Ga$_2$In$_2$TeSe$_5$ (space group No. 8) by PET-OMat-S+D3(BJ) (machine-learned potential) => cell volume per atom 26.6 Å3/atom
stannite Cu2ZnSiTe4 (space group I-42m), at 3 GPa by r2SCAN meta-GGA => cell volume per atom 25.4 Å3/atom
ZnBeSi$_2$P$_4$ (space group No. 82) by HSE06 hybrid DFT => cell volume per atom 17.7 Å3/atom
YInSc$_2$N$_4$ (space group No. 10) by DFT-LDA => cell volume per atom 12.0 Å3/atom
CaBa$_3$Se$_4$ (space group No. 123), -3% uniaxial strain along [110] by GGA-PBEsol => cell volume per atom 32.3 Å3/atom
Na$_3$H$_2$At (space group No. 139), -1% biaxial strain in the (001) plane by GGA-PBEsol => cell volume per atom 20.4 Å3/atom
AuAsO$_4$ (space group No. 82) by HSEsol => cell volume per atom 13.4 Å3/atom
GaAl$_2$InPSb$_3$ (space group No. 8) by r2SCAN meta-GGA => cell volume per atom 28.2 Å3/atom
rhombohedral double perovskite BiBa$_2$SbO$_6$ by HSE06 hybrid DFT => cell volume per atom 15.6 Å3/atom; vs experiment: volume = 15.66 Å³/atom (diffraction)
Nb2W3Cr4 (space group P-3m1) by SevenNet-0 (machine-learned potential) => cell volume per atom 14.5 Å3/atom
BiAgO$_2$ (space group No. 166) by MACE-MPA-0 (machine-learned potential) => cell volume per atom 18.9 Å3/atom
Cs2CdZrO4 (space group I-4) by HSE06 hybrid DFT => cell volume per atom 22.1 Å3/atom